PBEsol predicts that FeOsBi2I2 (space group P2/m) (-1.5% biaxial strain in the (100) plane) has a magnetic moment per atom of 0.07 μ_B/atom.
MACE-MPA-0 (machine-learned potential) predicts that cubic perovskite ZrPbO3 has a B0 of 160 GPa. In experiments on ZrPbO3 (orthorhombic perovskite, Pbam), the bulk modulus is 154 GPa.
PBE predicts that AlGaSe3 (space group C2/m, monoclinic) has a minimum first-shell distance around Se of 2.404 Å and a longest Se bond length in the first coordination shell of 2.650 Å.
vdW-DF predicts that wurtzite MgO (ε_biax = +3% in the (11-20) plane, all other strains zero) (remark: without LO-TO splitting) has an ω_max(Γ) of 501 cm^-1. Experiment gives unstrained MgO (rocksalt, Fm-3m) a highest zone-centre phonon of 396 cm⁻¹ (single crystal, 300 K, infrared spectroscopic ellipsometry).